First-principles data

Within Stillinger-Weber (force field), ZnHgCdSe3 [#156] is found to have a C44 of 21.21 GPa, a Hill-averaged Poisson ratio of 0.306, a speed of sound (longitudinal, polycrystalline) of 3.739 km s⁻¹, a transverse sound velocity vt of the polycrystalline aggregate of 1.975 km s⁻¹ and a Debye temperature (elastic) of 221.9 K. Mg2GeO4 [I-42m] was studied in rigid-ion Morse (force field) (remark: doubtful: it relaxed to a cell whose proportions differ from the given one's by over 8%), where its C44 equals 44.32 GPa, its Hill-averaged Poisson ratio equals 0.390, its speed of sound (longitudinal, polycrystalline) equals 5.856 km s⁻¹, its transverse sound velocity vt of the polycrystalline aggregate equals 2.488 km s⁻¹ and its Debye temperature (elastic) equals 351.6 K. Experiment gives Mg2GeO4 (Pnma) a transverse speed of sound of 4.22 km/s (polycrystal, 98.3% dense, 293 K, ultrasonic). Experiment gives Mg2GeO4 (olivine structure, Pnma) a longitudinal speed of sound of 7.31 km/s (polycrystal, bulk density 4.038 g/cm3). Zn3PdCu2 [#123] was studied in MACE-MPA-0 (machine-learned potential) (remark: doubtful: the cell is unstable against strain in DFT), where its C44 equals 74.33 GPa and its Hill-averaged Poisson ratio equals 0.370. Within SevenNet-0+D3(BJ) (machine-learned potential), HgHfI6 [R-3] is found to have a C44 of 4.11 GPa, a Hill-averaged Poisson ratio of 0.400, a speed of sound (longitudinal, polycrystalline) of 2.164 km s⁻¹, a transverse sound velocity vt of the polycrystalline aggregate of 0.885 km s⁻¹ and a Debye temperature (elastic) of 89.70 K.